Computed values

Compound  Space group  System  Functional  PBEsol band gap [eV]  measured
Co2 Hf1 Si1  Fm-3m, #225  compare: mixture  PBEsol  0.00  -
C14 Sc9 V6  C2/m, #12  compare: mixture  PBEsol  0.00  -
Ge1 Mn1 Sr1  P4/nmm, #129  compare: elements  PBEsol  0.00  -
CuMo2N3  P-6m2  compare: mixture  PBEsol  0.00  -
Ba8 Hf3 O24 Sc1 Ta4  Pm-3m, #221  compare: mixture  PBEsol  0.00  -
Nb1 P1 S1  Immm, #71  compare: mixture  PBEsol  0.00  band gap 0 eV (a metal, no gap)